Within WC, Ni2Ir3Co3Si4 in I-42m is found to have a N(E) within ~0.4 eV of EF of 0.887 states/eV per atom.

Within BEEF-vdW, ordered InSb0.75P0.25 in Cm is found to have an atomic volume of 34.6 Å³/atom.

ordered Sn0.25Si0.75 in P-4m2 was studied in HSE12, where its computed lowest direct bandgap equals 1.248 eV.

Within DFT (PBEsol), In4NiCuCa2 in Amm2 is found to have a formation energy per atom of -0.38 eV atom⁻¹.

Within PET-OMat-S (machine-learned potential), ZrSi2CGe2 in Imm2 (-3% biaxial strain in the (100) plane) (remark: without LO-TO splitting) is found to have an ω_max(Γ) of 674 cm-1.

Within DFT (PBEsol), InAgLi2 in F-43m is found to have a bulk resistivity at room temperature of 7.7 μΩ-cm.

Within HSE06 hybrid DFT, Fe2CoGe in P4/mmm (+0.5% biaxial strain in the (100) plane) is found to have a computed E_gap of 0.00 eV.

ZrRhPdAu in Pmmm was studied in SOGGA, where its formation energy per atom equals -0.75 eV atom⁻¹.

Within PET-OMat-S (machine-learned potential), rutile tantalum(IV) oxide is found to have an atomic volume of 11.9 Å³/atom. Measurements on TaO2 (I41/a) find a volume of 11.31 Å³/atom (diffraction).

Within DD-RSH-CAM+SOC, IrSbP in P21/c (+3% biaxial strain in the (001) plane, other dimensions held) is found to have a computed lowest direct bandgap of 0.939 eV.

Within PBEsol+D3(BJ), AlCu2BaS4 in I-42m (remark: doubtful: it includes the strain energy of another functional's geometry) is found to have a formation energy per atom of -1.02 eV atom⁻¹.

Within r2SCAN meta-GGA, ZnAgCuSiSTe3 in P1 (remark: without LO-TO splitting) is found to have an ω_max(Γ) of 425 cm-1.

Within PET-OMat-S+D3(BJ) (machine-learned potential), Ga3In3S3Te2Se in P31m is found to have a formation energy per atom of -0.42 eV atom⁻¹.

1T-NbTe2 in P-3m1 was studied in HSE12, where its N(E) within ~0.2 eV of EF equals 0.485 states/eV per atom and its average band velocity magnitude at EF equals 5.893 10⁵ m/s.

InZnAsSe in R3m was studied in r2SCAN meta-GGA, where its formation energy per atom equals -0.57 eV atom⁻¹.

ordered In0.25Ga0.75As in Pmm2 (-1% biaxial strain in the (010) plane) was studied in HSE06 hybrid DFT, where its computed lowest direct bandgap equals 0.939 eV, its E_strained − E_unstrained equals 2.229 meV atom⁻¹ and its mean in-plane stress σ∥ (positive = tensile) equals -1.490 GPa. In the lab, In0.25Ga0.75As (alloy, F-43m) shows a band gap of 1.18 eV (film, strained on GaAs, optical measurement).

mercury selenogallate in P-42m was studied in DFT (PBEsol), where its lowest Γ-point phonon frequency excluding acoustic modes (imaginary reported as negative) equals 43.29 cm-1.

Within WC, CuIn2PSe2 in I-4m2 is found to have a computed E_gap of 0.00 eV.

Within HSE06 hybrid DFT, GeCu2O4 in Fddd is found to have a computed lowest direct bandgap of 3.772 eV and a maximum site-projected spin moment of 0.762 μ_B. As measured, GeCu2O4 (I41/amd) has an ordered moment of 0.89 μB (for Cu, roughly, at 2 K, by neutron diffraction, on a powder).

Within r2SCAN meta-GGA, InCu4Pd in Cmmm is found to have a lattice parameter a of 4.206 Å, a cell length b of 7.284 Å, a cell length c of 5.352 Å, a crystallographic density Dx of 9.628 g/cm3, a mean nearest-neighbour distance of 2.511 Å and an average distance d_avg from Pd to the 14 nearest atoms of 2.727 Å.

Within DD-r2SCANH, SiCN2 in Pmn21 (+3% biaxial strain in the (001) plane) is found to have a computed E_gap of 3.48 eV.

Within HISS, ZnPbBi2 in I-42d is found to have an elastic constant C33 of 57.49 GPa, an elastic constant C44 of 24.73 GPa, a VRH Poisson's ratio of 0.298, a polycrystalline longitudinal sound velocity of 2.815 km/s, a polycrystalline shear wave velocity of 1.510 km/s and a θD^el of 152.9 K.

Within MACE-MPA-0 (machine-learned potential), InLi5O4 in C2/m is found to have a formation energy per atom of -1.84 eV atom⁻¹.

YPd2Al3 in P6/mmm was studied in HISS, where its computed E_gap equals 0.00 eV.

Within PBEsol+D3(BJ), Al3PSb2 in I-4m2 (-3% biaxial strain in the (001) plane) is found to have a computed E_gap of 0.68 eV.

Zn2HgCd2S5 in R3m was studied in PET-OMAD-S+D3(BJ) (machine-learned potential), where its elastic constant C44 equals 17.27 GPa, its VRH Poisson's ratio equals 0.366, its polycrystalline longitudinal sound velocity equals 4.206 km/s, its polycrystalline shear wave velocity equals 1.934 km/s and its θD^el equals 231.9 K.

Within PET-MAD-S 1.6 (machine-learned potential), RbCs2SbF6 in Fm-3m (remark: without LO-TO splitting) is found to have an ω_max(Γ) of 456 cm-1.

Within HSE06 hybrid DFT, Ba3Sr2SnS6 in C2 (remark: doubtful) is found to have an effective mass of electrons of 0.46 m_0.

Co2TaMg in P4/mmm was studied in r2SCAN meta-GGA, where its formation energy per atom equals -0.09 eV atom⁻¹.

pyrochlore Sc2Si2O7 in Fd-3m (-1% biaxial strain in the (111) plane) was studied in r2SCAN meta-GGA, where its direction-averaged optical dielectric constant equals 4.101, its n_avg (long-wavelength limit, mean over directions) equals 2.025 and its optical anisotropy Δn (ne − no) equals 0.002. Measurements on unstrained Sc2Si2O7 (C2/m) find a refractive index of 1.754 (at 589 nm, least principal value).

Within PET-OMat-S (machine-learned potential), trichromium silicide in Pm-3n (-3.6% biaxial strain in the (001) plane, other dimensions held) is found to have an E_strained − E_unstrained of 61.85 meV atom⁻¹ and a mean in-plane stress σ∥ (positive = tensile) of -26.24 GPa.

Within PBEsol+SOC, ZnCuIrEu in R3m is found to have a magnetization M of 1.69 Bohr magnetons per atom.